Formula & Method & Polycrystalline longitudinal sound velocity [km s⁻¹] & S-wave velocity V$_{S}$ of the polycrystalline aggregate [km s⁻¹] & Debye temperature (T$_{D}$) derived from the elastic tensor [K] & observed \\
\hline
GaN & r2SCAN+rVV10, from the elastic constants & 7.57 & 4.30 & 633 & longitudinal speed of sound 7.799 km/s (single crystal, average of measured single-crystal elastic constants), transverse speed of sound 4.444 km/s (single crystal, average of measured single-crystal elastic constants), Debye temperature 600 K (wurtzite) \\